Simulation summary

MoSeTe (space group P63mc), under biaxial strain of +1% in the (0001) plane by PBE+D3(BJ) -> atomic volume 22.1 Å³/atom
CoV2 (space group Fm-3m) by PBE -> density of states within about 0.2 eV of the Fermi energy 1.750 states/eV per atom, average vF 2.392 10⁵ m/s
SnSi5Ge6 (space group Pm), under uniaxial strain of +1.6% in the [100] direction by PBE (remark: doubtful: the gap is so narrow that the bands may be crossed or inverted) -> calculated min. direct gap 0.169 eV
BiTe3 (space group R3m) by PBE+D4 -> density of states within about 0.2 eV of the Fermi energy 0.646 states/eV per atom, average vF 7.607 10⁵ m/s
LaBiAl2O6 (space group P4/mmm) by HSE06@PBE -> calculated min. direct gap 4.610 eV
rhombohedral cadmium titanate, under biaxial strain of +1% in the (0001) plane by MACE-MPA-0 (machine-learned potential) -> atomic volume 12.4 Å³/atom [experiment: unstrained CdTiO3 (R-3): volume 11.85 Å³/atom (diffraction)]
InAlAsP (space group Pmm2), under biaxial strain of -2% in the (001) plane by PET-MAD-S 1.6 (machine-learned potential) -> strain energy per atom 6.151 meV/atom, mean biaxial stress (tension positive) -2.045 GPa
zinc silicon nitride (space group P3m1), under biaxial strain of +0.75% in the (0001) plane by PBEsol -> length of lattice vector a 3.067 Å, cell parameter along the c axis 5.193 Å, ρ 4.770 g/cm³, mean nearest-neighbour (NN) spacing 1.786 Å, smallest first-neighbour distance of zinc 1.943 Å, distance from Zn to its farthest first-shell neighbor 2.086 Å
Mg2SnSiSb4 (space group I-4) by SevenNet-0 (machine-learned potential) -> lowest q = 0 optical phonon frequency ν_opt (minus sign if imaginary) 43.06 1/cm
WTeO6 (space group P4mm) by PET-OMAD-S (machine-learned potential) (remark: without LO-TO splitting) -> highest Γ-point phonon frequency 946 1/cm
rhodochrosite (MnCO3) (space group R-3c), -3% biaxial strain in the (0001) plane, other dimensions held by PET-OMat-S (machine-learned potential) -> strain energy per atom 18.27 meV/atom, mean biaxial stress (tension positive) -9.608 GPa
In3GaAl2N6 (space group P3m1), under uniaxial strain of +0.8% in the [11-20] direction by PET-OMat-S (machine-learned potential) -> strain energy per atom 0.566 meV/atom, uniaxial stress (tension positive) 1.623 GPa
AuCu3-type YIn3 (space group Pm-3m) by r²SCAN -> ρ 7.310 g/cm³, mean nearest-neighbour (NN) spacing 3.265 Å, length of lattice vector a 4.617 Å, average distance from the Y site to its 12 nearest neighbors 3.265 Å [experiment: a = 4.6 Å (diffraction)]
PbCd2SSe2 (space group P-3m1), under biaxial strain of +3.6% in the (0001) plane, other dimensions fixed by PBE0@PBE -> calculated min. direct gap 1.822 eV
Zn3S2Se (space group C222), under uniaxial strain of +2.4% in the [010] direction by HSE06@PBE -> calculated bandgap 1.85 eV
CaFCl (space group P63/mmc) by PBE -> lowest q = 0 optical phonon frequency ν_opt (minus sign if imaginary) 36.29 1/cm, ε∞ (isotropic average) 2.911, n∞ (orientational average) 1.706, linear birefringence (e-ray index minus o-ray index) -0.013 [experiment: CaFCl (rorisite, P4/nmm): refractive index 1.668 (at 589 nm, in the basal plane)]
CdZnSSe (space group P3m1), P = 6 GPa by PBEsol -> atomic volume 21.5 Å³/atom
Li5CdAg6Sn4 (space group Fmm2) by PW91 -> density of states within about 0.4 eV of the Fermi energy 0.275 states/eV per atom
Li2Mn3TaO8 (space group C2/m) by HSE06 -> magnetic moment per atom 0.29 μB/atom
ScAlB2N4 (space group P3m1) by PBEsol -> atomic volume 9.0 Å³/atom
MgCdAl4O8 (space group F-43m) by HSE06@PBE -> calculated min. direct gap 5.118 eV
B2 iron rhodium by SevenNet-0 (machine-learned potential) -> heat of formation -0.11 eV/atom
YAgSTe (space group Pmm2), +2% biaxial strain in the (001) plane by GLLB-SC -> average electron effective mass 0.48 m₀
Sr2HfSnO6 (space group C2/m), at 12 GPa by MACE-MPA-0 (machine-learned potential) -> atomic volume 12.9 Å³/atom